Calculated properties

1. Cu₂ErGe₂ in No. 139: DFT-r2SCAN shear modulus 61.3 GPa, Young's modulus 156 GPa, Poisson ratio 0.27, density 8.91 g/cm³, hydrostatic bulk modulus 114 GPa, universal anisotropy index 0.08
2. Pt₂YLa in No. 38: DFT-r2SCAN shear modulus 30.2 GPa, Young's modulus 82.2 GPa, Poisson ratio 0.36, density 10.8 g/cm³, hydrostatic bulk modulus 98.4 GPa, universal anisotropy index 0.49
3. ZnRhZr₄ in No. 123: DFT-r2SCAN shear modulus 50.0 GPa, Young's modulus 132 GPa, Poisson ratio 0.32, density 7.45 g/cm³, hydrostatic bulk modulus 121 GPa, universal anisotropy index 0.34
4. RhBiLa₂O₆ in No. 14: DFT-r2SCAN shear modulus 47.4 GPa, Young's modulus 129 GPa, Poisson ratio 0.36, density 7.93 g/cm³, hydrostatic bulk modulus 156 GPa, universal anisotropy index 0.94
5. Nb2Cu2GeSi in P4mm: DFT-r2SCAN shear modulus 95.4 GPa, Young's modulus 244 GPa, Poisson ratio 0.28, density 7.99 g/cm³, hydrostatic bulk modulus 186 GPa, universal anisotropy index 0.45
6. wurtzite GaN in P63mc: DFT-r2SCAN shear modulus 114 GPa, Young's modulus 287 GPa, Poisson ratio 0.26, density 6.11 g/cm³, hydrostatic bulk modulus 197 GPa, universal anisotropy index 0.13 [measured: shear modulus 123 GPa (isotropic average of measured elastic constants), Young's modulus 308 GPa (single crystal), Poisson's ratio 0.183 (298 K), density 6.1 g/cm³ (298 K), bulk modulus 187 GPa (wurtzite, bulk material, high-pressure X-ray diffraction)]
7. CaLa2Bi2 in P4/mbm: r2SCAN+rVV10 shear modulus 32.6 GPa, Young's modulus 80.4 GPa, Poisson ratio 0.23, density 7.24 g/cm³, hydrostatic bulk modulus 49.9 GPa, universal anisotropy index 0.07
8. PtRhSr₆ in No. 163: DFT-r2SCAN shear modulus 12.0 GPa, Young's modulus 30.1 GPa, Poisson ratio 0.26, density 4.10 g/cm³, hydrostatic bulk modulus 20.5 GPa, universal anisotropy index 0.05